We ran BEEF-vdW, with its ensemble's spread on B3 BeS and found that its formation energy is -1.08 eV/atom. In experiments on BeS (F-43m), the formation enthalpy is -233 kJ/mol (298 K, thermochemical tables).